First-principles data

DFT (r2SCAN) run on Ti(11-20) surface (P6/mmm, hexagonal), t_film = 4.6 Å finished: workfunction = 3.8 eV [observed: Ti (P63/mmc): work function 4.14 eV (contact potential)]
DFT (PBE) run on EuZn2Ge2 (P4/nmm), Cu substituting for Zn (4-fold site), 12.5% Cu finished: density of states N(E) averaged over approximately E_F ± 0.4 eV = 0.656 states/eV per atom, spin polarization ratio near the Fermi energy = 70.79 %, total spin moment m_s of the cell = 27.11 μB, highest spin magnetic moment among all atomic sites = 6.533 μB
DFT (PBEsol) run on hafnium zirconium niobium nitride (HfZrNbN3) (I4mm, tetragonal) finished: cell parameter a = 3.164 angstrom, c = 13.46 angstrom, mass density = 9.972 g/cm^3, ⟨d_NN⟩ = 2.204 angstrom, minimum nearest-neighbour distance = 2.159 angstrom
DFT (PBEsol) run on Ru2ZnGe (P4/mmm), (110) surface, 4.2 Å film finished: surface energy γ = 2.0 J m-2
DFT-LDA run on Mo3ReS5Te2Se (Pm, monoclinic) (remark: doubtful: it includes the strain energy of another functional's geometry) finished: formation energy referenced to the Pm phases of Mo3ReS5Se3 and Mo3ReS5Te3 = -11.55 meV per atom
MACE-MPA-0+D3(BJ) (machine-learned potential) run on BaTeS2(100) surface (P-42_1m, tetragonal), t_film = 3.6 Å finished: surface energy γ = 0.6 J m-2
PBE0@PBE run on In5GaTe3Se3 (Cm) finished: calculated smallest direct gap = 1.623 eV
PET-MAD-S 1.6 (machine-learned potential) run on intermetallic AgCuIn4 (I422, tetragonal) finished: atomic volume = 21 Å3/atom
rev-vdW-DF2 run on α-GeS, nanosheet, 2-layer-thick film finished: CBM depth below vacuum = 3.7 eV [observed: GeS (Pnma): electron affinity 4.11 eV (photoemission ionisation energy minus band gap)]
SevenNet-l3i5 (machine-learned potential) run on lanthanum yttrium tantalum oxide (LaYTa2O8) (P2, monoclinic) finished: bulk modulus = 123 GPa
DFT (PBE) run on TaNbMoWAs8 (Cm, monoclinic) finished: density of states N(E) averaged over approximately E_F ± 0.4 eV = 0.334 states/eV per atom
r²SCAN+rVV10 run on CrSiTe3 (R-3, rhombohedral), nanosheet, 2-layer-thick film finished: highest spin magnetic moment among all atomic sites = 3.198 μB
DFT (PBEsol) run on intermetallic AgCuAl2 (P2/m, monoclinic) finished: density of states N(E) averaged over approximately E_F ± 0.4 eV = 0.346 states/eV per atom
WC run on cadmium zinc telluride (CdZnTe2) (P3m1, trigonal), (11-20)-oriented surface, t_film = 8.8 Å finished: calculated electronic band gap = 1.7 eV
HSE06@PBE run on cubic perovskite SrSiO3, neutral v_{O} defect, supercell of 40 atoms finished: calculated HOMO-LUMO gap = 2.092 eV
DFT (PBE) run on intermetallic ScVAl2(110) surface (Pmmm, orthorhombic), t_film = 9.1 Å (remark: doubtful: it includes the strain energy of another functional's geometry) finished: surface energy γ = 1.4 J m-2
rev-vdW-DF2 run on CuSe (P4/nmm), sheet, 3 layers finished: workfunction = 5.8 eV
MACE-MPA-0+D3(BJ) (machine-learned potential) run on Al2AsP (P-4m2, tetragonal) finished: atomic volume = 21 Å3/atom
DFT-LDA run on Cd5S2SeTe2 (Cm, monoclinic), P_{S} defect (site 2 of 2), substitution level 1/6 (remark: doubtful: it includes the strain energy of another functional's geometry) finished: energy of substitution = 1.7 eV
DFT (PBEsol) run on strontium scandium vanadium oxide (Sr2ScVO6) (I4/m, tetragonal), neutral vanadium on the Sr site, supercell of 30 atoms finished: average outward breathing displacement of the defect's nearest neighbours = -0.084 angstrom, largest displacement of a host atom = 0.896 angstrom
PBE+D3 run on SnSi4C5 (Cm, monoclinic), neutral v_{Si} defect (site 4 of 4), 30-atom supercell, elemental reference states (remark: doubtful: it includes the strain energy of another functional's geometry) finished: formation energy = 7.9 eV
DFT (PBEsol) run on intermetallic MnFe2(0001) surface (P-3m1, trigonal), t_film = 4.8 Å finished: density of states N(E) averaged over approximately E_F ± 0.2 eV = 1.044 states/eV per atom, spin polarization ratio near the Fermi energy = -12.75 %, highest spin magnetic moment among all atomic sites = 2.679 μB
r²SCAN+D3(BJ) run on Bi4SeS (P-3m1, trigonal), neutral v_{Bi} defect (next to 3 Bi and 3 S), supercell of 36 atoms finished: density of states N(E) averaged over approximately E_F ± 0.4 eV = 0.378 states/eV per atom
DFT (PBEsol) run on magnesium yttrium carbide (MgY2C2) (P-6m2, hexagonal), (11-20)-oriented surface, t_film = 7.5 Å finished: surface energy γ = 1.3 J m-2
r²SCANh run on CuAu-ordered AgInSe2 (P-4m2, tetragonal) finished: calculated electronic band gap = 0.7 eV [observed: AgInSe2 (chalcopyrite, I-42d): band gap 1.23 eV (200 K, optical absorption)]
MS2 run on Ga3AlP2As2 (Cm), (010) surface, 9.9 Å film finished: ionization energy = 5.4 eV
SevenNet-l3i5 (machine-learned potential) run on cadmium magnesium zinc telluride (Cd2Mg7ZnTe10) (Pm, monoclinic) finished: VRH shear modulus G = 11.91 GPa, Hill Young's modulus E_H = 31.89 GPa, highest Γ-point phonon frequency of the simulation cell = 237.9 cm⁻¹, formation energy referenced to the R3m phases of CdZn4Te5 and CdMg4Te5 = 2.428 meV per atom
r²SCAN+rVV10 run on NbWSTe3 (P3m1, trigonal), Sb_{Te} defect (site 3 of 3), substitution level 1/12 finished: density of states N(E) averaged over approximately E_F ± 0.4 eV = 0.429 states/eV per atom
DFT-LDA run on wurtzite ZnTe(11-20) surface, t_film = 8.5 Å finished: CBM depth below vacuum = 3.4 eV [observed: ZnTe (zincblende, F-43m): electron affinity 3.53 eV (300 K)]
PW91 run on Ti2CN (R-3m, rhombohedral) finished: calculated electronic band gap = 0.0 eV
DFT (PBEsol) run on Cs₂PtCl₃F₃ (Fmm2), neutral chlorine-on-platinum antisite defect, 36-atom cell finished: total spin moment m_s of the cell = 1 μB
DFT (r2SCAN) run on hafnium zirconium titanium nitride (HfZrTiN3) (P3m1, trigonal), neutral v_{Zr} defect, supercell of 24 atoms finished: average outward breathing displacement of the defect's nearest neighbours = 0.060 angstrom, largest displacement of a host atom = 0.122 angstrom